Simulation summary

Q: What does HSE06 hybrid DFT give for a neutral Te-site vacancy (VTe) (site 1 of 2) in ZnCdSeTe in I212121 (calculated in a cell of 32 atoms)?
A: The calculated widest band gap in the vicinity of the Fermi level is 1.687 eV and the calculated occupied-unoccupied gap is 1.687 eV.

Q: What does r2SCAN+D3(BJ)-ATM give for Br substituting for Te (next to 3 Hg and 1 Zn) in MgHg2ZnTe4 in R3m (1 in 16)?
A: The calculated widest band gap in the vicinity of the Fermi level is 0.298 eV and the calculated occupied-unoccupied gap is 0.000 eV.

Task: estimate the r2SCAN+rVV10 result for Sc at the Sr position (ScSr) in tetragonal double perovskite WZnSr2O6 (1/6 substitution) (remark: doubtful: the cell's symmetry or starting geometry may have kept it from a lower structure).
Answer: calculated widest band gap in the vicinity of the Fermi level 2.922 eV

Task: estimate the r2SCAN+rVV10 result for Pb substituting for In in Zn2In3AlO8 in R-3m (1 in 6).
Answer: calculated widest band gap in the vicinity of the Fermi level 1.338 eV and calculated occupied-unoccupied gap 0.000 eV

Q: What does HSE06 hybrid DFT give for ZnAu2At4 in P-42m?
A: The calculated widest band gap in the vicinity of the Fermi level is 0.985 eV and the calculated occupied-unoccupied gap is 0.985 eV.

Task: estimate the AK13 result for Se substituting for S (6-fold site) in ScTl2BiS4 in P2/m (1 in 16).
Answer: calculated widest band gap in the vicinity of the Fermi level 1.953 eV and calculated occupied-unoccupied gap 1.953 eV

Task: estimate the vdW-DF-cx result for Nb substituting for Al (site 2 of 2) in CaAl2O4 in P21/m (1 in 8).
Answer: calculated widest band gap in the vicinity of the Fermi level 3.503 eV and calculated occupied-unoccupied gap 0.297 eV

Q: What does RS-DDH give for a neutral native Li interstitial (Li_i) in LiK2Sb in Cmcm (calculated in a cell of 32 atoms) (remark: doubtful: the k-mesh, or the interpolation on it, may be too coarse)?
A: The calculated widest band gap in the vicinity of the Fermi level is 0.901 eV.

Task: estimate the N12 result for a neutral As vacancy in RbNaCuAs in P21/m (32-atom cell).
Answer: calculated widest band gap in the vicinity of the Fermi level 0.674 eV and calculated occupied-unoccupied gap 0.000 eV

Q: What does HSE06 hybrid DFT give for Ta substituting for Th in ThNF in R-3m (1 in 8)?
A: The calculated widest band gap in the vicinity of the Fermi level is 2.582 eV, the calculated occupied-unoccupied gap is 0.949 eV, the net spin magnetic moment per cell is 1 Bohr magnetons and the maximum local spin moment is 0.036 Bohr magnetons.
Experiment gives undoped ThNF (R-3m) a band gap of 3.0 eV (approximate experimental value).

Task: estimate the HSE06 hybrid DFT result for Mg at the Ge position (MgGe) in chalcopyrite CdGeAs2 (10% Mg doping).
Answer: calculated widest band gap in the vicinity of the Fermi level 0.322 eV and maximum local spin moment 0.090 Bohr magnetons
When undoped CdGeAs2 (I-42d) is measured, the band gap is 0.53 eV.

Q: What does HSE06 hybrid DFT give for Se at the O position (SeO) (14-fold site) in La3SiN3O2 in Fmm2 (1/8 substitution)?
A: The calculated widest band gap in the vicinity of the Fermi level is 2.795 eV and the calculated occupied-unoccupied gap is 2.795 eV.

Q: What does r2SCAN+rVV10 give for Pd at the Se position (PdSe) (site 1 of 2) in ε-InSe (1/16 substitution)?
A: The calculated widest band gap in the vicinity of the Fermi level is 0.989 eV and the calculated occupied-unoccupied gap is 0.989 eV.
Experimentally, undoped InSe (P-6m2) has a band gap of 1.31 eV (4 K, near-band-edge photoluminescence peak).

Q: What does HSE06 hybrid DFT give for GaCsS3 in P21/c?
A: The calculated widest band gap in the vicinity of the Fermi level is 3.638 eV and the calculated occupied-unoccupied gap is 3.638 eV.
In the lab, it shows a band gap of 2.78 eV (powder, optical absorption edge).

Task: estimate the HSE06 hybrid DFT result for a neutral Cd-site vacancy (VCd) in Cd2Cs2SPo2 in C2/m (calculated in a cell of 28 atoms) (remark: doubtful).
Answer: calculated widest band gap in the vicinity of the Fermi level 1.283 eV, net spin magnetic moment per cell 0.000 Bohr magnetons and maximum local spin moment 0.076 Bohr magnetons

Task: estimate the HSE06 hybrid DFT result for InGa6Sb7 in P1.
Answer: calculated widest band gap in the vicinity of the Fermi level 0.627 eV and calculated occupied-unoccupied gap 0.627 eV

Q: What does HSE06 hybrid DFT give for Pb3SnS4 in Amm2?
A: The calculated widest band gap in the vicinity of the Fermi level is 1.317 eV and the calculated occupied-unoccupied gap is 1.317 eV.

Task: estimate the r2SCAN+D3(BJ) result for a neutral In-site vacancy (VIn) in a sheet of InSiTe3 (calculated in a cell of 30 atoms) (remark: doubtful: the moment doesn't fit the electron count, so bands are partly filled on this k-mesh).
Answer: calculated widest band gap in the vicinity of the Fermi level 0.887 eV and calculated occupied-unoccupied gap 0.000 eV

Task: estimate the HSE06 hybrid DFT result for Ge at the N position (GeN) (4-fold site) in TaLaN2O in P21/m (1/12 substitution).
Answer: calculated widest band gap in the vicinity of the Fermi level 1.115 eV, calculated occupied-unoccupied gap 1.115 eV, net spin magnetic moment per cell 1 Bohr magnetons and maximum local spin moment 0.293 Bohr magnetons
Measurements on undoped TaLaN2O (perovskite) find an optical gap of 2.0 eV (powder, from absorption onset wavelength, diffuse reflectance).

Q: What does HSE06 hybrid DFT give for a neutral O-site vacancy (VO) (site 1 of 3) in MnSr2Si2O7 in P-421m (calculated in a cell of 48 atoms)?
A: The calculated widest band gap in the vicinity of the Fermi level is 4.202 eV, the calculated occupied-unoccupied gap is 4.202 eV, the net spin magnetic moment per cell is 20 Bohr magnetons and the maximum local spin moment is 4.264 Bohr magnetons.

Q: What does r2SCAN+rVV10 give for a neutral Mo-on-S antisite defect (MoS) (next to 1 Re and 2 Ta) in a sheet of ReMoTaS6 (calculated in a cell of 27 atoms)?
A: The calculated widest band gap in the vicinity of the Fermi level is 0.641 eV and the calculated occupied-unoccupied gap is 0.641 eV.

Task: estimate the MS-PBEl result for a neutral Ge-on-Te antisite defect (GeTe) (next to 1 Ag, 2 Ge and 3 La) in AgLaGeTe3 in P21/m (calculated in a cell of 24 atoms).
Answer: calculated widest band gap in the vicinity of the Fermi level 0.546 eV and calculated occupied-unoccupied gap 0.000 eV

Task: estimate the r2SCAN+D3(BJ)-ATM result for Sb at the Si position (SbSi) (site 1 of 2) in SnSi3C2Ge2 in C2 (1/18 substitution).
Answer: calculated widest band gap in the vicinity of the Fermi level 0.553 eV and calculated occupied-unoccupied gap 0.000 eV

Q: What does HSE06 hybrid DFT give for a neutral Se-on-Hg antisite defect (SeHg) in Zn3Hg2S4Se in I-4m2 (calculated in a cell of 30 atoms)?
A: The calculated widest band gap in the vicinity of the Fermi level is 1.706 eV and the calculated occupied-unoccupied gap is 1.706 eV.

Task: estimate the DFT-LDA result for Pb substituting for In in CaInCl3 in Cmcm (1 in 6).
Answer: calculated widest band gap in the vicinity of the Fermi level 2.127 eV and calculated occupied-unoccupied gap 0.204 eV

Q: What does B1WC give for MgAl2O4 in Cmcm?
A: The calculated widest band gap in the vicinity of the Fermi level is 6.874 eV and the calculated occupied-unoccupied gap is 6.874 eV.

Task: estimate the DFT-LDA result for Ag at the Mg position (AgMg) in Ta2MgO6 in P42/mnm (1/4 substitution).
Answer: calculated widest band gap in the vicinity of the Fermi level 1.994 eV and calculated occupied-unoccupied gap 0.000 eV
In experiments on Ta2MgO6 (P42/mnm), the optical gap is 4.28 eV (at an unstated temperature, from the absorption edge in transmission, on a single crystal).

Q: What does HSE06 hybrid DFT give for Cd substituting for Hg in BeHg2Te3 in Cm (1 in 12)?
A: The calculated widest band gap in the vicinity of the Fermi level is 1.224 eV and the calculated occupied-unoccupied gap is 1.224 eV.

Q: What does HSE06 hybrid DFT give for FrNa2SbS4 in I-42m?
A: The calculated widest band gap in the vicinity of the Fermi level is 3.417 eV and the calculated occupied-unoccupied gap is 3.417 eV.

Q: What does HSE06 hybrid DFT give for Ga5NbSe9 in P1 (two widely spaced dopants)?
A: The calculated widest band gap in the vicinity of the Fermi level is 1.403 eV, the calculated occupied-unoccupied gap is 1.403 eV, the net spin magnetic moment per cell is 4 Bohr magnetons, the maximum local spin moment is 1.286 Bohr magnetons and the defect–defect interaction energy (negative if attractive) is -0.033 eV.

Q: What does HSE06+D3(BJ) give for P substituting for Te in WMo3Se6Te2 in P-6m2 (1 in 6) (remark: doubtful)?
A: The calculated widest band gap in the vicinity of the Fermi level is 0.562 eV, the net spin magnetic moment per cell is 0.500 Bohr magnetons and the maximum local spin moment is 0.102 Bohr magnetons.

Q: What does HSE06 hybrid DFT give for a neutral Ga-site vacancy (VGa) in SnGa2ZnN4 in Pmm2 (calculated in a cell of 32 atoms) (remark: doubtful)?
A: The calculated widest band gap in the vicinity of the Fermi level is 0.616 eV.